{"formula": "HgTe", "sg": "F-43m", "xc": "DFT (PBEsol)", "relative total energy (P42/mnm phase taken as zero) [meV/atom]": -43.74}
{"formula": "C2H18CdN2O12S2", "sg": "#2", "case": "+0.8% biaxial strain in the (001) plane", "xc": "HSE06+D3", "length of lattice vector a [Å]": 6.921, "b-axis lattice constant [Å]": 7.277, "c-axis length [Å]": 7.326, "density ρ [g/cm3]": 2.203, "mean nearest-neighbor separation [Å]": 1.176, "minimum distance from O to its nearest neighbors [Å]": 0.979, "observed": "C2H18CdN2O12S2 (P-1): a = 6.911, b = 7.306, c = 7.363 Å (single crystal, 293 K, single-crystal X-ray diffraction, on the paper's own axes)"}
{"formula": "Sn2SeO5", "sg": "#114", "xc": "DFT-LDA", "remark": "doubtful: it includes the strain energy of another functional's geometry", "E_f [eV per atom]": -1.24}
{"formula": "RhZn13", "sg": "#12", "xc": "DFT (PBEsol)", "mean atomic volume [Å3/atom]": 14.1}
{"formula": "B2 strontium sulfide", "case": "at 4.5 GPa", "xc": "rSCAN", "hole effective mass (harmonic mean over directions) [m0]": 0.417}
{"formula": "YIr2In", "sg": "P63/mmc", "case": "+3% uniaxial strain along [1-100]", "xc": "DFT (PBEsol)", "mean atomic volume [Å3/atom]": 19.3}
{"formula": "RuTiTaO6", "sg": "#102", "xc": "r2SCAN meta-GGA", "length of lattice vector a [Å]": 4.723, "c-axis length [Å]": 8.907, "density ρ [g/cm3]": 7.119, "mean nearest-neighbor separation [Å]": 1.972, "minimum distance from Ta to its nearest neighbors [Å]": 1.967, "distance from Ta to its farthest first-shell neighbor [Å]": 2.017}
{"formula": "CoGaAl", "sg": "#131", "case": "+1% uniaxial strain along [001]", "xc": "TM", "mean density of states in a window of roughly ±0.2 eV centred on E_F [states/eV per atom]": 0.509, "strain energy [meV/atom]": 2.219, "uniaxial tensile stress (negative in compression) [GPa]": 3.048}
{"formula": "RhCu3Al6", "sg": "#156", "xc": "PET-OMat-S (machine-learned potential)", "lowest zone-center optical phonon frequency (negative if imaginary) [1/cm]": 79.99}
{"formula": "TiSn3Se8", "case": "sheet, +1.5% uniaxial strain in its plane, at right angles to a shortest lattice vector, other dimensions held", "xc": "HSE06 hybrid DFT", "mean nearest-neighbor separation [Å]": 2.649, "out-of-plane distance between the outermost atoms [Å]": 3.143, "minimum distance from Ti to its nearest neighbors [Å]": 2.587, "distance from Ti to its farthest first-shell neighbor [Å]": 2.618}
{"formula": "BiAsTe3", "sg": "R3m", "xc": "HSE06+D3", "calculated band gap E_g [eV]": 0.62}
{"formula": "WHf2S4Se2", "sg": "#156", "xc": "DFT-LDA", "mean density of states in a window of roughly ±0.2 eV centred on E_F [states/eV per atom]": 0.246}